DFT results

We ran PBEsol on AuCu₃AgDy in R3m, rhombohedral (remark: doubtful) and found that its electronic density of states near the Fermi level (within about 0.2 eV) is 1.461 states/eV per atom.

When AlTaN2O in P4mm (at 10 GPa) is calculated with MACE-MPA-0 (machine-learned potential) (remark: doubtful: it relaxed to a cell whose proportions differ from the given one's by over 8%), the arithmetic mean of the Voigt and Reuss shear moduli is 89.28 GPa, the aggregate Young's modulus Y (VRH) is 232.8 GPa, the c11 is 351.6 GPa, the c12 is 81.94 GPa, the c13 is 141.5 GPa and the c33 is 351.1 GPa.

We ran PBEsol on PtCo3Ge2 in P-6m2 and found that its formation energy per atom is -0.11 eV per atom.

When ZnBa₂SeO₆ in R-3m, rhombohedral is calculated with r2SCAN, the volume is 13.2 Å³ per atom.

As measured, unstrained TaSe2 (P63/mmc) has a volume of 21.67 Å³/atom (diffraction). When 6R-TaSe₂ (uniaxially strained by +0.5% along [11-20]) is calculated with r2SCAN+D3(BJ), the volume is 22.0 Å³ per atom.

When Zn₂CdMg₃S₆ in Cm, monoclinic is calculated with PBEsol, the average of the 4 shortest interatomic distances from the Cd site is 2.510 angstrom.

When CuInSn in F-43m is calculated with r2SCAN, the c44 is 24.81 GPa, the Voigt-Reuss-Hill Poisson ratio ν_VRH is 0.337, the polycrystalline longitudinal elastic wave velocity vl is 3.765 km s⁻¹, the transverse elastic wave velocity in the polycrystal is 1.869 km s⁻¹ and the ΘD (elastic) is 225.2 K.

We ran r2SCAN on MgSrBaH₆ in P3m1, trigonal and found that its formation energy per atom is -0.55 eV per atom.